First-principles data

DFT (r2SCAN) predicts that Ba2CaNAs (space group P4/mmm, No. 123) (remark: doubtful) has an a of 5.444 Å and a Ba-site bond length averaged over the 2 nearest neighbours of 2.722 Å.
hybrid DFT (HSE06) gives Rb2O8IBr (space group I-4m2, No. 119) (at a pressure of 5 GPa) an a of 5.470 Å, a lattice parameter c of 13.51 Å, a volumetric mass density of 4.157 g/cc, an avg. NN distance r_NN of 1.861 Å, a minimum first-shell coordination distance d_min of Rb of 2.722 Å and a maximum distance from Rb to its first-shell neighbors of 3.178 Å.
DFT (r2SCAN) predicts that Y5Cu4Ga (space group P4/mmm, No. 123) ([001] axis strained uniaxially by -2.4%) has an a of 3.506 Å, a lattice parameter c of 17.04 Å, a volumetric mass density of 6.092 g/cc, an avg. NN distance r_NN of 2.997 Å, a minimum first-shell coordination distance d_min of Cu of 2.984 Å and a maximum distance from Cu to its first-shell neighbors of 3.015 Å.
DFT (r2SCAN) predicts that ordered GaTe0.5S0.5 (space group P4/mmm, No. 123) (at a pressure of 1 GPa) has an a of 3.925 Å, a lattice parameter c of 5.561 Å, a volumetric mass density of 5.799 g/cc, an avg. NN distance r_NN of 2.775 Å, a minimum first-shell coordination distance d_min of S of 2.775 Å and a maximum distance from S to its first-shell neighbors of 2.780 Å.
DFT (PBEsol) gives RbCo3O6 (space group C2/m, No. 12) (ε_biax = +1% in the (010) plane) an a of 4.886 Å, a lattice parameter b of 8.343 Å, a lattice parameter c of 6.822 Å, a volumetric mass density of 4.403 g/cc, an avg. NN distance r_NN of 1.968 Å and a minimum first-shell coordination distance d_min of O of 1.867 Å.
hybrid DFT (HSE06) gives Rb2SrCaAsP (space group Pm, No. 6) an a of 7.890 Å, a lattice parameter b of 5.262 Å, a lattice parameter c of 10.52 Å, a volumetric mass density of 3.075 g/cc, an avg. NN distance r_NN of 3.130 Å and a β angle of the conventional unit cell of 90.15 degrees.
hybrid DFT (HSE06) gives Bi2WO6 (space group Aea2, No. 41) (ε_biax = +1% in the (100) plane) an a of 5.468 Å, a lattice parameter b of 16.86 Å, a lattice parameter c of 5.599 Å, a volumetric mass density of 8.981 g/cc, an avg. NN distance r_NN of 1.959 Å and a minimum first-shell coordination distance d_min of O of 1.779 Å. In experiments on Bi2WO6 (Aea2), a = 5.461 Å (nanostructure, powder XRD, on the paper's own axes). In experiments on unstrained Bi2WO6 (Pca21), the density is 9.5 g/cm³.
DFT (r2SCAN) gives LaFeSnN (space group P4/nmm, No. 129) (spin-polarized, FM) an a of 3.871 Å, a lattice parameter c of 9.929 Å, a volumetric mass density of 7.309 g/cc and an avg. NN distance r_NN of 2.324 Å.
hybrid DFT (HSE06) gives Zn3SnHg2S6 (space group P1) (-2.4% uniaxial strain along [100]) an a of 6.565 Å, a lattice parameter b of 7.052 Å, a lattice parameter c of 7.059 Å, a volumetric mass density of 5.317 g/cc, an avg. NN distance r_NN of 2.409 Å and a minimum first-shell coordination distance d_min of Sn of 2.731 Å.
HSE06+D3 gives C7H6N2 (space group P2_1, No. 4) an a of 7.522 Å, a lattice parameter b of 5.722 Å, a lattice parameter c of 7.650 Å, a volumetric mass density of 1.369 g/cc, an avg. NN distance r_NN of 1.130 Å and a β angle of the conventional unit cell of 119.5 degrees.
DFT (r2SCAN) gives γ-TiAl (space group P4/mmm, No. 123) an a of 2.814 Å, a lattice parameter c of 4.053 Å, a volumetric mass density of 3.871 g/cc, an avg. NN distance r_NN of 2.814 Å, a minimum first-shell coordination distance d_min of Ti of 2.814 Å and a maximum distance from Ti to its first-shell neighbors of 2.840 Å. As measured, TiAl (tetragonal P4/mmm) has a = 2.826, c = 4.074 Å (phase in multiphase Dy-doped Ti-Al alloy, XRD Rietveld refinement). As measured, TiAl (γ, L1_0, P4/mmm) has a density of 3.837 g/cm³.
DFT (PBEsol) predicts that TiGeSe (space group P4/nmm, No. 129) has an a of 3.570 Å, a lattice parameter c of 7.801 Å, a volumetric mass density of 6.664 g/cc and an avg. NN distance r_NN of 2.630 Å.
DFT (r2SCAN) gives Zr4Fe2Pt2SbAs3 (space group C2) (-4.5% biaxial strain in the (100) plane) an a of 13.78 Å, a lattice parameter b of 5.820 Å, a lattice parameter c of 5.837 Å, a volumetric mass density of 9.472 g/cc, an avg. NN distance r_NN of 2.533 Å and a minimum first-shell coordination distance d_min of As of 2.522 Å.
DFT (r2SCAN) predicts that Ti3Al (space group P63/mmc) (+1% biaxial strain in the (11-20) plane) has an a of 5.779 Å, a lattice parameter c of 4.677 Å, a volumetric mass density of 4.226 g/cc, an avg. NN distance r_NN of 2.813 Å, a minimum first-shell coordination distance d_min of Ti of 2.801 Å and a maximum distance from Ti to its first-shell neighbors of 2.968 Å. Experiment gives unstrained Ti3Al (P63/mmc) a density of 4.2 g/cm³. Experiment gives unstrained Ti3Al (α2, P63/mmc) a = 5.735, c = 4.633 Å (polycrystal, phase in two-phase Ti-Al alloy with about 1 at.% Cr and 0.5 at.% O, X-ray diffraction).
r2SCAN+D3(BJ) gives Hf3Te2 (space group I4/mmm, No. 139) (ε_biax = -1.2% in the (001) plane) an a of 3.634 Å, a lattice parameter c of 18.32 Å, a volumetric mass density of 10.85 g/cc, an avg. NN distance r_NN of 2.923 Å, a minimum first-shell coordination distance d_min of Te of 2.890 Å and a maximum distance from Te to its first-shell neighbors of 3.054 Å. When unstrained Hf3Te2 (I4/mmm) is measured, a = 3.684, c = 17.901 Å (cell quoted from ICSD entry 75936).
DFT (r2SCAN) predicts that Ta2TiMoSi4 (space group Pmm2, No. 25) ([010] axis strained uniaxially by +1%) has an a of 2.997 Å, a lattice parameter b of 7.991 Å, a lattice parameter c of 5.112 Å, a volumetric mass density of 8.381 g/cc, an avg. NN distance r_NN of 2.599 Å and a minimum first-shell coordination distance d_min of Mo of 2.566 Å.
hybrid DFT (HSE06) gives Cd4Mg3S2Se5 (space group R3m, No. 160) an a of 3.901 Å, a lattice parameter c of 67.15 Å, a volumetric mass density of 5.525 g/cc, an avg. NN distance r_NN of 2.744 Å, a minimum first-shell coordination distance d_min of S of 2.661 Å and a maximum distance from S to its first-shell neighbors of 2.756 Å.
DFT (r2SCAN) gives Ti2Fe3Al (space group P4/mmm) (+3% uniaxial strain along [001]) an a of 2.896 Å, a lattice parameter c of 8.933 Å, a volumetric mass density of 6.434 g/cc, an avg. NN distance r_NN of 2.518 Å, a minimum first-shell coordination distance d_min of Al of 2.533 Å and a maximum distance from Al to its first-shell neighbors of 2.932 Å.
HSE06+D3 gives C8H6O4S2W (space group P-1, No. 2) (at a pressure of 2 GPa) an a of 6.585 Å, a lattice parameter b of 7.160 Å, a lattice parameter c of 11.82 Å, a volumetric mass density of 2.761 g/cc, an avg. NN distance r_NN of 1.239 Å and a minimum first-shell coordination distance d_min of O of 1.144 Å. As measured, C8H6O4S2W (P-1) has a = 6.878, b = 7.6, c = 12.318 Å (single crystal, 100 K, single-crystal X-ray diffraction, on the paper's own axes).
DFT (r2SCAN) predicts that Sr2CrTaO6 (space group Fm-3m, No. 225) (nonmagnetic calculation) has an a of 7.851 Å, a volumetric mass density of 6.919 g/cc and an avg. NN distance r_NN of 2.112 Å. As measured, Sr2CrTaO6 (Fm-3m) has a = 7.883 Å (295 K, neutron powder diffraction).
r2SCAN+D3(BJ) predicts that InGaS3 (space group Cmc2_1, No. 36) ([001] axis strained uniaxially by +0.5%) has an a of 3.758 Å, a lattice parameter b of 19.18 Å, a lattice parameter c of 6.184 Å, a volumetric mass density of 4.183 g/cc, an avg. NN distance r_NN of 2.329 Å and a minimum first-shell coordination distance d_min of In of 2.544 Å. Measurements on InGaS3 (Cmc21) find a = 3.811, b = 19.06, c = 6.194 Å (on the paper's own axes).
DFT (r2SCAN) gives hexagonal LiO (space group P6_3/mmc, No. 194) (P63/mmc before relaxation) an a of 3.105 Å, a lattice parameter c of 7.580 Å, a volumetric mass density of 2.408 g/cc, an avg. NN distance r_NN of 1.786 Å and a shortest Li nearest-neighbor distance of 1.950 Å. In the lab, it shows a = 3.142, c = 7.65 Å (experimental geometry quoted from Föppl) and a density of 2.31 g/cm³.
DFT (PBEsol) predicts that AmBi (space group R-3m, No. 166) has an a of 4.490 Å, a lattice parameter c of 11.12 Å, a volumetric mass density of 11.60 g/cc and an avg. NN distance r_NN of 3.187 Å.
hybrid DFT (HSE06) predicts that 15R-ZnS ([0001] axis strained uniaxially by -0.75%) has an a of 3.846 Å, a lattice parameter c of 46.70 Å, a volumetric mass density of 4.058 g/cc, an avg. NN distance r_NN of 2.347 Å, a minimum first-shell coordination distance d_min of Zn of 2.344 Å and a maximum distance from Zn to its first-shell neighbors of 2.349 Å. In experiments on unstrained ZnS (15R, R3m), a = 3.82, c = 46.8 Å (hexagonal axes). In experiments on unstrained ZnS (phase not stated), the density is 4.11 g/cm³ (Irtran-2).